First-principles data

Ag$_2$HgSiSe$_2$Te$_2$ [Pm], -3.6% uniaxial strain along [001], other dimensions held by DFT-HSE06 => calculated E$_{gap}$ 0.64 eV
Pb$_2$TeSe$_6$ [P$\bar{3}$1m] by HSE12 => calculated E$_{gap}$ 0.00 eV
C$_6$H$_{16}$O$_{14}$ [P$\bar{1}$], at 0.5 GPa by HSE06+D3 => calculated E$_{gap}$ 6.90 eV
elemental nitrogen [C222$_1$], at 1 GPa by M06-SX => calculated E$_{gap}$ 9.99 eV; vs observed: N2 (Pa-3): optical gap 8.5 eV (film, 6 K, VUV absorption)
Fe$_6$Pt$_3$PdNi$_2$ [P4/mmm] by DFT-HSE06 => calculated E$_{gap}$ 0.00 eV
BaSr3Pb4Bi4S2 [Amm2], on the lattice of BaSr3Ca4Bi4S2 by DFT-HSE06 => calculated E$_{gap}$ 0.17 eV
MgNiO2 [Pmmm] by LDA+U => calculated E$_{gap}$ 2.78 eV
V$_2$CrC$_2$ [Cmc2$_1$] by DFT-PBEsol => calculated E$_{gap}$ 0.00 eV
NbMoWSSe$_5$ [Cm] by TM => calculated E$_{gap}$ 0.00 eV
A15 Mo$_3$Ir by M06-SX => calculated E$_{gap}$ 0.00 eV; vs observed: band gap 0 eV (a metal, no gap)
trilithium tantalate [Pmn2$_1$], at 5 GPa by DFT-HSE06 => calculated E$_{gap}$ 5.49 eV; vs observed: Li3TaO4 (alloy, Fm-3m) at ambient pressure: band gap 4.65 eV
Cd$_2$Al$_3$GaSe$_8$ [C2] by DFT (LDA) => calculated E$_{gap}$ 1.75 eV
Pt$_2$In [P6$_3$/mmc] by optB88-vdW => calculated E$_{gap}$ 0.00 eV
Ca$_3$Nb$_2$TiO$_9$ [P$\bar{3}$m1] by HISS => calculated E$_{gap}$ 0.00 eV
Pb$_3$Hg$_2$ZnTe$_6$ [Cm] by DFT-HSE06 => calculated E$_{gap}$ 1.16 eV
Al$_7$As$_4$Sb$_3$ [R3] by DD-RSH-CAM => calculated E$_{gap}$ 1.91 eV; vs observed: Al7As4Sb3 (alloy, F-43m): band gap 1.64 eV (film, photocurrent spectrum)
BaLaP$_2$O$_8$ [P$\bar{3}$m1] by DFT-r2SCAN => calculated E$_{gap}$ 0.00 eV
TaHf7 [I4/mmm], on the lattice of TaNb7 by rev-vdW-DF2 => calculated E$_{gap}$ 0.00 eV
Sc$_4$GeSe$_3$ [P2/c], -2% biaxial strain in the (001) plane by DFT-PBEsol => calculated E$_{gap}$ 0.00 eV
LaN2 [Fm-3m] by DFT-HSE06 => calculated E$_{gap}$ 0.00 eV
CuFeBi [P4/nmm] by rVV10 => calculated E$_{gap}$ 0.00 eV
Cs$_3$FeO$_4$ [I4/mmm] by PBEsol+SOC => calculated E$_{gap}$ 0.21 eV
Pd$_2$CoSn [F$\bar{4}$3m] by HISS => calculated E$_{gap}$ 0.00 eV
In$_3$Ga$_2$AlP$_6$ [Pm], at 3 GPa by DFT-PBEsol => calculated E$_{gap}$ 1.24 eV